DFT results

Task: estimate the PBEsol result for ZnCdTa2O7 (Imma).
Answer: ρ_calc 7.991 g/cm3, average nearest-neighbour interatomic distance 2.018 angstrom, lattice parameter along the a axis 7.187 angstrom, b-axis lattice constant 7.316 angstrom, unit-cell edge length c 10.30 angstrom and average of the 6 shortest interatomic distances from the Ta site 1.958 angstrom

Q: What does PBEsol give for Pb3HfTi2O9 (Cmmm) (at 6 GPa)?
A: The volume per atom is 12 Å³ per atom.

Task: estimate the rSCAN result for a 2D sheet of ordered MoS0.5Se1.5 (-1.5% biaxial strain in its plane) (remark: doubtful).
Answer: electron affinity χ 4.1 eV

Q: What does PET-OMat-S (machine-learned potential) give for Ga2AlAs3 (R3)?
A: The E_f is -0.4 eV/atom.

Task: estimate the optB88-vdW result for NZr (#194).
Answer: volume per atom 12 Å³ per atom
Experimentally, NZr (Fm-3m) has a volume of 11.99 Å³/atom (diffraction).

Q: What does SevenNet-l3i5 (machine-learned potential) give for Br3ClCs2Pd (#38) (remark: without LO-TO splitting)?
A: The maximum zone-center phonon frequency (no LO-TO splitting) is 298 cm-1.

Q: What does mBJ give for Al3O6V (#146)?
A: The magnetic moment is 0.2 μB/atom.

Q: What does PBEsol give for NbO2 (#141)?
A: The DOS near EF (about ±0.2 eV) is 0.245 states/eV per atom.

Task: estimate the r2SCAN result for In2PAs (P3m1).
Answer: shear modulus (VRH average) 31.40 GPa, E_VRH 80.88 GPa, elastic stiffness c11 109.0 GPa, elastic stiffness c12 46.20 GPa and elastic stiffness c13 33.61 GPa

Q: What does r2SCAN give for Cl6HfMo (#149) (at 3 GPa)?
A: The magnetic moment is 0.2 μB/atom.

Task: estimate the LDA result for ordered CsPbCl1.5Br1.5 (#8).
Answer: minimum distance from Cl to its nearest neighbors 2.762 angstrom and distance from Cl to its farthest first-shell neighbor 2.842 angstrom

Task: estimate the PET-OMat-S (machine-learned potential) result for a 2D sheet of GeSn2Te6.
Answer: average in-plane Young's modulus Y2D 16.97 N/m

Task: estimate the PBE+D3(BJ) result for HfS2 (#194).
Answer: ρ_calc 6.279 g/cm3, average nearest-neighbour interatomic distance 2.560 angstrom, lattice parameter along the a axis 3.509 angstrom, unit-cell edge length c 12.03 angstrom and min. NN distance for Hf 2.560 angstrom
When HfS2 (P-3m1) is measured, the density is 6.03 g/cm³.

Task: estimate the PBEsol result for orthorhombic NiGe (Pnma) (+2% biaxial strain in the (001) plane, other dimensions held).
Answer: average nearest-neighbour interatomic distance 2.346 angstrom, minimum distance from Ge to its nearest neighbors 2.346 angstrom and distance from Ge to its farthest first-shell neighbor 2.506 angstrom

Q: What does LDA give for S6Sn2Ta (#164)?
A: The E_f is -0.8 eV/atom.

Task: estimate the PET-OMat-S (machine-learned potential) result for ordered InSe0.75S0.25 (#221) (+3% uniaxial strain along [111], other dimensions held).
Answer: lowest zone-center optical phonon frequency (negative if imaginary) -36.76 cm-1

Task: estimate the PBEsol result for Al2GeSiO7 (Cm) (-0.75% biaxial strain in the (001) plane).
Answer: energy difference ΔE with respect to the unstrained lattice 1.182 meV per atom and mean in-plane stress (negative in compression) -2.130 GPa

Q: What does PBE+D3(BJ) give for ordered In0.25Ga0.5Al0.25Se (#156)?
A: The computed electronic band gap is 0.9 eV.

Task: estimate the PBEsol result for ordered Ge0.875Sn0.125 (#156).
Answer: volume per atom 24 Å³ per atom

Q: What does rSCAN give for C2CrMo (#166) (+2% biaxial strain in the (0001) plane)?
A: The computed electronic band gap is 0.0 eV.

Q: What does HSE06 give for InO3Sc (#161) (at 12 GPa)?
A: The computed lowest direct bandgap is 4.811 eV.

Q: What does HSEsol give for 3C-BaO3Ru (at 4 GPa)?
A: The computed electronic band gap is 0.0 eV.

Q: What does LDA give for AlB5N5P (#156)?
A: The volume per atom is 10 Å³ per atom.

Task: estimate the r2SCAN result for BGaN2 (#160) (at 20 GPa).
Answer: lowest zone-center optical phonon frequency (negative if imaginary) 266.8 cm-1